* monoclinic GeN4Si2 (#11), under biaxial strain of +0.8% in the (001) plane: PBE+D3 (remark: doubtful) electron effective mass 0.50 m_e
* hexagonal Pd3Sn (#187), under biaxial strain of +1.2% in the (0001) plane: PBE mean Fermi velocity 3.404 10⁵ m/s, energy relative to the unstrained cell 0.982 meV/atom, mean in-plane stress, positive in tension 0.889 GPa
* trigonal C5Si (#164): PET-MAD-S 1.6 (machine-learned potential) bulk modulus 343 GPa
* rhombohedral CPbSiTe (#160), at 2 GPa: MACE-MPA-0 (machine-learned potential) volume 25.5 Å³/atom
* tetragonal Bi2GaTl (#123): PBE formation energy 0.05 eV/atom
* orthorhombic BiMnSn (#69), -2.25% biaxial strain parallel to (010), zero out-of-plane strain: WC density of states within about 0.2 eV of the Fermi level 0.612 states/eV per atom, spin polarisation near the Fermi level -9.99 %, largest spin moment on one atom 3.056 μB
* orthorhombic Cl2Zn (#33), under uniaxial strain of -0.8% in the [010] direction: PBEsol energy relative to the unstrained cell 0.083 meV/atom, uniaxial stress, positive in tension -0.050 GPa
* CdI2-type Se2Sn: HSE06 computed band gap 0.99 eV [observed: band gap = 1.0 eV (n-type)]
* cubic FeLaTe3 (#221): WC density of states within about 0.2 eV of the Fermi level 1.425 states/eV per atom, spin polarisation near the Fermi level -64.65 %, largest spin moment on one atom 2.394 μB
* CuAu-ordered AlGaN2 (P-4m2): r2SCAN+D3(BJ) (remark: without LO-TO splitting) highest zone-center phonon 716 cm-1
* monoclinic AgGaSeTe (#8), under uniaxial strain of -0.8% in the [001] direction: r2SCAN+rVV10 density of states within about 0.2 eV of the Fermi level 0.356 states/eV per atom, mean Fermi velocity 6.716 10⁵ m/s
* chalcopyrite AgAlTe2: LDA lowest optical phonon at the zone centre (negative if imaginary) 34.47 cm⁻¹
* Fe2PtPd (Cmmm), at 4 GPa: PBEsol density of states within about 0.2 eV of the Fermi level 0.628 states/eV per atom, mean Fermi velocity 4.459 10⁵ m/s, spin polarisation near the Fermi level -42.27 %, largest spin moment on one atom 2.812 μB
* cubic Pd (#225): PBE bulk modulus 169 GPa [observed: bulk modulus = 193.06 GPa (cubic, 298 K)]
* tetragonal CaFMgN (#119): PBE+rVV10L electron effective mass 0.25 m_e
* orthorhombic ordered Hf0.25Zr0.75O2 (#25): PBEsol (remark: doubtful: it includes the strain energy of another functional's geometry) formation energy -3.56 eV/atom
* CeNi2Ga2 (I4/mmm): PBEsol (remark: doubtful) density of states within about 0.2 eV of the Fermi level 1.647 states/eV per atom, spin polarisation near the Fermi level 27.92 %, largest spin moment on one atom 0.421 μB
* hexagonal ordered Ge0.5Si0.5C (#187), at 4 GPa: LDA (VWN) computed band gap 0.00 eV
* trigonal ordered CdS0.25Se0.5Te0.25 (#156), under biaxial strain of +1% in the (0001) plane: r2SCAN volume 29.8 Å³/atom
* 6H-SeZn: HSE06@PBE computed band gap 2.14 eV [observed: SeZn (sphalerite, F-43m): band gap = 2.58 eV (at Γ)]
* Cu3Ti-type Cu3Sn: r2SCAN+rVV10 volume 13.9 Å³/atom [observed: volume = 14.05 Å³/atom (diffraction)]
* hexagonal MoReS4 (#187), at 1.5 GPa: r2SCAN+rVV10 computed band gap 0.00 eV
* hexagonal Ag3Sb (#187), +2% biaxial strain parallel to (0001), zero out-of-plane strain: AM05 (remark: doubtful) density of states within about 0.2 eV of the Fermi level 0.361 states/eV per atom, mean Fermi velocity 9.444 10⁵ m/s
* cubic K3Sb: PET-OMAD-S (machine-learned potential) (remark: without LO-TO splitting) highest zone-center phonon 114 cm-1
* monoclinic Al5B3N8 (#6): PBE (remark: doubtful: it includes the strain energy of another functional's geometry) formation energy -1.04 eV/atom
* monoclinic Ge3Ni3PtSi (#6), under biaxial strain of +1.6% in the (001) plane: PBEsol lattice constant a 5.446 Å, lattice constant b 3.531 Å, lattice constant c 5.740 Å, density 9.283 g/cm³, mean distance to the nearest neighbour 2.362 Å, shortest distance from Ni to its first shell of neighbours 2.323 Å
* tetragonal AlAs6Ga2In3 (#115), under uniaxial strain of +3.6% in the [100] direction: PBE+D3(BJ) (remark: doubtful: the gap is so narrow that the bands may be crossed or inverted) computed smallest direct gap 0.016 eV
* orthorhombic HfO4Si (#65): LDA (remark: without LO-TO splitting) highest zone-center phonon 871 cm-1 [observed: HfO4Si (I41/amd): highest zone-centre phonon = 1018 cm⁻¹ (Raman spectroscopy)]
* Fe4Co3Pt (Cmmm): WC density of states within about 0.2 eV of the Fermi level 0.995 states/eV per atom, spin polarisation near the Fermi level -68.96 %, largest spin moment on one atom 2.817 μB
* B2 NiTi (Pm-3m): LDA bulk modulus 199 GPa [observed: bulk modulus = 140 GPa (B2)]
* orthorhombic Nb2O5 (#55): PBE energy relative to the I4/mmm structure -71.20 meV/atom
* orthorhombic NbS8W3 (#25), under biaxial strain of +3.6% in the (010) plane: r2SCAN+D3(BJ) density of states within about 0.4 eV of the Fermi level 0.200 states/eV per atom, energy relative to the unstrained cell 40.37 meV/atom, mean in-plane stress, positive in tension 9.370 GPa